Experiment gives VRu (CsCl type, Pm-3m) a band gap of 0 eV (a metal, no gap). At the r2SCAN meta-GGA level, orthorhombic VRu in Cmmm shows a computed band gap of 0.00 eV. According to DD-PBE0, orthorhombic Rb2LiBi in Cmcm has a computed band gap of 0.98 eV. According to r2SCAN meta-GGA, tetragonal ZrAlC in P4/nmm has a computed band gap of 0.00 eV. At the LAK level, tetragonal VMnAl in I4mm shows a computed band gap of 0.00 eV. At the vdW-DF-cx level, tetragonal MnCo2Ga3 in P4/mmm shows a computed band gap of 0.00 eV. At the r2SCAN meta-GGA level, rhombohedral NiGaF6 in R-3 shows a computed band gap of 0.88 eV. At the DFT (PBEsol) level, orthorhombic BaGa2Se4 in Cccm shows a computed band gap of 1.75 eV. At the HSE06 hybrid DFT level, orthorhombic InAl2P3 in Imm2 (+2.4% equibiaxial strain in (001)) shows a computed band gap of 2.09 eV. At the DFT (PBEsol) level, trigonal InGa4BAs6 in P3m1 shows a computed band gap of 0.00 eV. At the r2SCAN+SOC level, cubic La6Al2O in Fm-3m (ε_[110] = +0.75%, uniaxial) shows a computed band gap of 0.00 eV. Measurements on GeSe (Pnma) find a band gap of 1.2 eV (optical). At the HSE06 hybrid DFT level, GeSe in R-3m shows a computed band gap of 0.24 eV. At the HSE06 hybrid DFT level, tetragonal TiAgCu in I4mm (using the ZrAgCu cell parameters) shows a computed band gap of 0.00 eV. According to SOGGA11-X, rhombohedral KTlBa2Br6 in R3 has a computed band gap of 6.55 eV. According to r2SCAN+SOC, tetragonal LaCu2GaGe in I4mm has a computed band gap of 0.00 eV. At the evGW0@r2SCAN level, monoclinic ordered Ba0.5Ca0.5O2 in C2/m shows a computed band gap of 5.64 eV. At the r2SCAN+SOC level, tetragonal Ti2N2S in I4/mmm (using the Hf2N2S cell parameters) shows a computed band gap of 0.38 eV. At the evGW0@PBEsol level, rhombohedral Rh4Bi4Se3S in R3 shows a computed band gap of 0.69 eV. At the DFT (PBEsol) level, monoclinic In2SSe2 in Cc shows a computed band gap of 0.86 eV. At the r2SCAN+D3(BJ)-ATM level, monoclinic K3Sc3Te5Se in Cm shows a computed band gap of 1.22 eV. At the mBEEF level, RhNiCu2 in Fm-3m shows a computed band gap of 0.00 eV. At the M08-HX level, cubic VRuP in F-43m (using the VRuAs cell parameters) shows a computed band gap of 3.38 eV. According to HISS+SOC, cubic Cs2RbRhCl6 in Fm-3m has a computed band gap of 4.36 eV. Experimentally, unstrained MgSe (zinc blende, F-43m) has a band gap of 4.05 eV (300 K). According to HSE06 hybrid DFT, wurtzite MgSe in P63mc (+0.75% biaxial strain in the (11-20) plane) has a computed band gap of 3.63 eV. At the HSE06 hybrid DFT level, tetragonal AgLaTiO4 in P4/nmm shows a computed band gap of 2.49 eV. At the TPSS level, Sc2SiTe in R-3m (+1% biaxial strain in the (10-10) plane) shows a computed band gap of 0.00 eV. According to HISS+SOC, trigonal CdBeZn2S4 in P3m1 has a computed band gap of 3.42 eV. At the HSE06 hybrid DFT level, TiV5Sn2 in P-4m2 shows a computed band gap of 0.00 eV. At the TASK level, rhombohedral TiCl3 (titanium trichloride) in R-3 (at a pressure of 3 GPa) shows a computed band gap of 0.00 eV. At the HSE06 hybrid DFT level, SrNiAuCd in R3m shows a computed band gap of 0.00 eV. According to PBEsol+D3(BJ)+SOC, monoclinic Cu2Al2Se3S in Pm has a computed band gap of 2.36 eV. At the TASK level, LiIrTe2 in P-3m1 shows a computed band gap of 0.55 eV. At the HSE06 hybrid DFT level, rhombohedral CoPdGe4 in R-3m shows a computed band gap of 0.00 eV.